{"formula": "SrO", "sg": "Pm-3m", "expt.": "SrO (Fm-3m): band gap = 5.7 eV", "xc": "B1WC", "theoretical bandgap energy [eV]": 4.1}
{"formula": "TbPtP", "sg": "F-43m", "xc": "GGA-PBEsol", "electronic DOS in a window of about ±0.2 eV centered on the Fermi energy [states/eV per atom]": 2.493, "average Fermi velocity [10⁵ m/s]": 0.344, "spin polarisation near the Fermi level [%]": -99.12, "maximum spin magnetic moment on a single atom [μ_B]": 5.841}
{"formula": "NaLa2TlS4", "sg": "P2/m", "xc": "HSE06", "theoretical bandgap energy [eV]": 2.4}
{"formula": "CdGeMg2O4", "sg": "Pmm2", "xc": "r2SCAN+rVV10", "mass density [g/cm³]": 4.657, "mean distance to the closest neighbouring atom [Å]": 2.023, "lattice parameter along the a axis [Å]": 5.456, "b-axis lattice constant [Å]": 5.470, "unit-cell parameter c [Å]": 3.557, "mean bond length between the Ge site and its 4 nearest neighbours [Å]": 2.035}
{"formula": "MnFeCo3Ni3", "sg": "P4mm", "case": "biaxially strained by +3.6% in the (001) plane, cell otherwise fixed", "xc": "LDA", "electronic DOS in a window of about ±0.2 eV centered on the Fermi energy [states/eV per atom]": 1.289, "spin polarisation near the Fermi level [%]": -6.12, "maximum spin magnetic moment on a single atom [μ_B]": 2.644}
{"formula": "TiNi2Ga", "sg": "P4/mmm", "xc": "GGA-PBEsol", "electronic DOS in a window of about ±0.2 eV centered on the Fermi energy [states/eV per atom]": 0.795, "average Fermi velocity [10⁵ m/s]": 2.678}
{"formula": "MnCo4Ge6", "sg": "I-42m", "xc": "SevenNet-l3i5 (machine-learned potential)", "minimum optical phonon frequency ω_min at the Γ point (imaginary modes negative) [1/cm]": 72.54}
{"formula": "Pb4Mg2Se5Te", "sg": "P-3m1", "case": "biaxial ε_∥ = -1.2%, (11-20) plane", "xc": "r²SCAN", "electron effective mass m* [m_e]": 0.26}